Calculated properties

monoclinic ZnCd2MgTe4 (Pm, monoclinic); DFT-r2SCAN; formation energy per atom -0.67 eV per atom
tetragonal B5P2As2Sb (I-4m2, tetragonal); PW91 (remark: doubtful: it includes the strain energy of another functional's geometry); formation energy per atom -0.02 eV per atom
c-TiS2; TPSS (remark: doubtful: it includes the strain energy of another functional's geometry); formation energy per atom -1.30 eV per atom; vs experiment: TiS2 (P-3m1): formation enthalpy -407 kJ/mol (powder, thermochemical tables of Kubaschewski et al.)
rhombohedral Nb2Ta2Ti3N7 (R3m, rhombohedral); WC (remark: doubtful: it includes the strain energy of another functional's geometry); formation energy per atom -1.47 eV per atom